DFT results

BEEF-vdW predicts that HfCo2Cu (P4/mmm) has a formation energy of -0.19 eV per atom.
BLYP predicts that LiGaO2 (I41/amd) has a volume of 9.6 Å³ per atom. As measured, LiGaO2 (Pna21) has a volume of 10.75 Å³/atom (diffraction).
MS1 predicts that Au2HgSiS4 (I-42m) has a formation energy of -0.10 eV per atom.
DFT-PBEsol predicts that ordered LiMg0.5Cd0.5P (P-4m2) (remark: without LO-TO splitting) has a highest zone-center phonon of 392 cm⁻¹.
DFT (LDA) gives In2TlAl2Sb5 (Imm2) (P = 6 GPa) a volume of 28.8 Å³ per atom.
PET-OMat-S (machine-learned potential) gives Sr2Sn (Fm-3m) (remark: without LO-TO splitting) a highest zone-center phonon of 109 cm⁻¹.
BEEF-vdW gives InAlAsSb (Pmm2) (+1.2% uniaxial strain along [010]) a volume of 30.2 Å³ per atom.
DD-RSH-CAM gives Ga3Al3P5As (P3m1) a computed smallest direct gap of 2.391 eV.
OFR2 gives 2H delafossite AgAlO2 (+2.25% strain applied along the [1-100] axis) an energy relative to the unstrained cell of 4.345 meV/atom and a uniaxial stress, positive in tension of 5.711 GPa.
MS0 predicts that Zr4CO (P2/m) has a density of states within about 0.2 eV of the Fermi level of 0.830 states/eV per atom.
DFT (r2SCAN) gives KO2Cl (C2/c) a formation energy of -0.76 eV per atom.
r2SCAN+D3(BJ) gives YCuSTe (R-3m) (remark: without LO-TO splitting) a highest zone-center phonon of 307 cm⁻¹.
r2SCAN+D3(BJ)-ATM predicts that Ti3WO8 (Immm) has a formation energy of -3.00 eV per atom.
DFT-PBEsol predicts that CaRh4P3 (P4/mmm) has a density of states within about 0.2 eV of the Fermi level of 0.346 states/eV per atom, a shear modulus (Hill average) of 91.52 GPa, a Young's modulus (Hill average) of 234.3 GPa, an elastic constant C11 of 297.1 GPa, an elastic constant C12 of 153.5 GPa and an elastic constant C13 of 102.6 GPa.
r2SCAN+rVV10 predicts that Ba2SrSiCl2 (Immm) (remark: without LO-TO splitting) has a highest zone-center phonon of 223 cm⁻¹.
HISS predicts that MgYSn2 (P4/mmm) (+2.25% shear strain between [001] and [110]) has a computed band gap of 0.00 eV.
r2SCAN+rVV10 gives Mo2TiSe6 (C2/m) (at the lattice parameters of Zr2TiSe6) (remark: without LO-TO splitting) a highest zone-center phonon of 308 cm⁻¹.
MS-PBEl gives ordered AgInSe0.5S0.5Te (C2) an electron effective mass of 0.05 electron masses.
r2SCAN+rVV10 gives W2SnSeS4Te (Cm) a formation energy of -0.46 eV per atom.
PET-OMAD-S (machine-learned potential) gives RuCu (P4/mmm) an elastic constant C44 of 92.86 GPa and a Poisson's ratio (Hill average) of 0.409.
rVV10 gives TiMo3S2Se6 (P3m1) (-1.5% biaxial strain in the (0001) plane) a volume of 20.4 Å³ per atom.
DFT-PBEsol gives Na2CaCl4 (Cmmm) a transverse speed of sound in a polycrystal of 2.200 km/s and an elastic Debye temperature of 245.5 K.
DFT (r2SCAN) predicts that Nb3AuN (Pm-3m) has a density of states within about 0.2 eV of the Fermi level of 0.817 states/eV per atom, a Drude plasma energy (mean over directions) of 4.590 eV and a resistivity times mean free path, ρλ (mean over directions) of 8.766 10⁻¹⁶ Ω m².
rigid-ion Morse (force field) gives Ni2SnO4 (Fd-3m) (remark: not the ground state) a longitudinal speed of sound in a polycrystal of 6.047 km/s, a transverse speed of sound in a polycrystal of 2.845 km/s and an elastic Debye temperature of 424.5 K.
DFT (LDA) predicts that ScPdAg (I4mm) (at the lattice parameters of ScAuAg) has a density of states within about 0.2 eV of the Fermi level of 0.604 states/eV per atom and a mean Fermi velocity of 4.168 10⁵ m/s.
PBEsol+D3(BJ) predicts that ordered Mg0.25Zn0.75Se (Pm) has an electron effective mass of 0.12 electron masses.
BEEF-vdW gives NbPd2Pt (I4/mmm) a volume of 16.0 Å³ per atom.
DFT-PBEsol gives RuRh2Ag (P4/mmm) (remark: without LO-TO splitting) a highest zone-center phonon of 254 cm⁻¹.
HISS gives PtPdSi4 (P4/mmm) (P = 15 GPa) a computed band gap of 0.00 eV.
DFT (LDA) predicts that Sc2GaAlN4 (P4/mmm) (at 3 GPa) has a computed smallest direct gap of 0.660 eV.
r2SCAN+D3(BJ) predicts that SrV2O6 (C2/m) (remark: without LO-TO splitting) has a highest zone-center phonon of 927 cm⁻¹.
hybrid DFT (HSE06) gives NiIn2 (P4/mmm) a density of states within about 0.2 eV of the Fermi level of 0.354 states/eV per atom and a mean Fermi velocity of 10.29 10⁵ m/s.